ordered GaSe$_{0.5}$S$_{0.5}$, freestanding sheet by PBE+D3(BJ) -> computed direct gap E$_g$,dir 2.374 eV
WMoS2Se2 [P-6m2], +0.5% uniaxial strain along [1-100] by GFN1-xTB (tight binding) (remark: doubtful: it relaxed to a cell whose proportions differ from the given one's by over 8%) -> ΔE vs. the undeformed cell 0.219 meV/atom, uniaxial stress (tension positive) 0.778 GPa
Hg3SO6 [P3121], +1.2% biaxial strain in the (0001) plane by rev-vdW-DF2 -> volume 15.0 Å³ per atom; vs experiment: unstrained Hg3SO6 (P31): volume 14.37 Å³/atom (diffraction)
Hf2NbC2N [P3m1] by PBE -> N(E) within ~0.2 eV of E$_F$ 0.268 states/eV per atom, direction-averaged Drude plasma frequency 4.578 eV, in-plane Drude plasma frequency 4.972 eV, c-axis unscreened plasma energy 3.663 eV, ρ$_{0λ}$ averaged over transport directions 14.89 10⁻¹⁶ Ω m², ρλ figure of merit for basal-plane transport 12.86 10⁻¹⁶ Ω m²
chromium nitride (CrN) [I4/mmm], +0.5% equibiaxial strain in (001) by LDA -> maximum atom-resolved spin moment 2.051 Bohr magnetons; vs experiment: unstrained CrN (orthorhombic antiferromagnetic, Pnma): ordered moment 2.36 μB (for Cr, neutron diffraction)
cinnabar mercury telluride, +0.75% equibiaxial strain in (0001) by PBE+D3 -> volume 30.7 Å³ per atom; vs experiment: unstrained HgTe (F-43m): volume 33.70 Å³/atom (diffraction)
Mg2 O6 Sn1 Ti1 [R3], -3.6% equibiaxial strain in (10$\bar{1}$0) by rigid-ion Morse (force field) -> ΔE vs. the undeformed cell 27.10 meV/atom, mean in-plane stress σ$_∥$ (positive = tensile) -11.40 GPa
Co1 Fe1 Pt2 [I$\bar{4}$m2] by PBEsol -> magnetization M 1.36 μ_B/atom
Bi2 Co3 Cr3 [P$\bar{6}$m2] by PBE -> N(E) within ~0.2 eV of E$_F$ 1.062 states/eV per atom, spin polarization P close to the Fermi level -23.72 %, maximum atom-resolved spin moment 0.894 Bohr magnetons
wurtzite GaN [P63mc] by PBE -> lowest ω$_{opt}$(Γ) (< 0 if imaginary) 136.0 cm⁻¹, mean electronic dielectric constant ε$_∞$ 5.960, static refractive index n(0) averaged over directions 2.441; vs experiment: electronic permittivity 5.47, refractive index 2.6 (near the band-gap wavelength)
Ag3 C1 Sc1 [Pm$\bar{3}$m] by PET-OMat-S (machine-learned potential) -> bulk modulus B$_0$ 98 GPa
C1 Si5 Sn2 [Cmm2], 2 GPa by PBE0 (remark: doubtful: the k-points may have missed a band edge, or a crossing of bands) -> computed direct gap E$_g$,dir 0.423 eV
Nb1 Si2 V1 [Pmmm] by PBE -> lowest ω$_{opt}$(Γ) (< 0 if imaginary) -129.1 cm⁻¹
Co1 Ni1 Ru1 Si6 [Imm2], +1% equibiaxial strain in (001) by PET-OMat-S (machine-learned potential) -> ΔE vs. the undeformed cell 1.720 meV/atom, mean in-plane stress σ$_∥$ (positive = tensile) 1.888 GPa
Be2SbTaAs4 [Pmm2] by MACE-MPA-0 (machine-learned potential) (remark: without LO-TO splitting) -> maximum zone-center phonon frequency (no LO-TO splitting) 468 cm⁻¹
C1 Hf4 N3 [Pmmm], -2.4% uniaxial strain parallel to [001] by PBE -> longest center-to-vertex distance in the Hf coordination polyhedron 2.286 Å, average transverse strain 0.591 %
PtGa [P213] by LAK -> N(E) within ~0.2 eV of E$_F$ 0.231 states/eV per atom
rutile magnesium fluoride [P4$_2$/mnm] by PET-OMat-S+D3(BJ) (machine-learned potential) (remark: without LO-TO splitting) -> maximum zone-center phonon frequency (no LO-TO splitting) 507 cm⁻¹; vs experiment: highest zone-centre phonon 511.2 cm⁻¹ (rutile, single crystal, 300 K, Raman spectroscopy)
NbMnSi [P-62m], +3% biaxial strain in the (0001) plane by PBEsol -> unit-cell edge length a 6.557 Å, lattice parameter c 3.299 Å, calculated density 7.136 g/cm^3, average nearest-neighbor distance 2.454 Å, d$_{min}$(Nb–first shell) 2.589 Å, longest center-to-vertex distance in the Nb coordination polyhedron 2.842 Å; vs experiment: unstrained NbMnSi (Fe2P type, P-62m): a = 6.416, c = 3.553 Å (293 K)
Al2 As4 B1 Ga1 [P3m1] by PBE -> computed band gap 0.00 eV
copper gallium diselenide (CuGaSe$_2$) [I4$_1$/amd] by PBE -> heat of formation -0.26 eV/atom; vs experiment: CuGaSe2 (I-42d): formation enthalpy -316.6 kJ/mol
tausonite (STO), +2.4% uniaxial strain parallel to [110] by PBEsol -> lowest ω$_{opt}$(Γ) (< 0 if imaginary) -144.8 cm⁻¹, mean electronic dielectric constant ε$_∞$ 6.391, static refractive index n(0) averaged over directions 2.528; vs experiment: unstrained SrTiO3 (cubic, Pm-3m): refractive index 2.38 (at 656.3 nm); unstrained SrTiO3 (perovskite, Pm-3m): electronic permittivity 5.2
Al2TeO6 [Cmmm] by PBEsol+D3 -> CBM effective mass 0.26 m_0
Mg2HfSiO6 [R3] by MACE-MPA-0 (machine-learned potential) -> volume 10.3 Å³ per atom
Li4PbSe2I2 [P4/mmm] by PBEsol -> volume 26.9 Å³ per atom
TaWMoAl [F-43m] by PBE (remark: without LO-TO splitting) -> maximum zone-center phonon frequency (no LO-TO splitting) 309 cm⁻¹
Tl2Ti2V2O11 [C2/m] by PBE+U -> heat of formation -2.35 eV/atom
rock-salt ScN [Fm-3m], +1% uniaxial strain along [001] by PET-MAD-S 1.6 (machine-learned potential) -> ΔE vs. the undeformed cell 1.198 meV/atom, uniaxial stress (tension positive) 3.514 GPa
ordered AlTe$_{0.5}$Se$_{0.5}$ [R3m] by PET-OMat-S+D3(BJ) (machine-learned potential) -> volume 27.4 Å³ per atom
cubic cesium lead fluoride, 2 GPa by PBE+D3(BJ) -> CBM effective mass 0.41 m_0
O6 Pb1 Sn2 Sr1 [I$\bar{4}$2m] by PBE -> heat of formation -1.80 eV/atom
ordered W$_{0.2}$Mo$_{0.8}$C [Amm2], +1.6% equibiaxial strain in (001) by MACE-MPA-0 (machine-learned potential) -> volume 10.5 Å³ per atom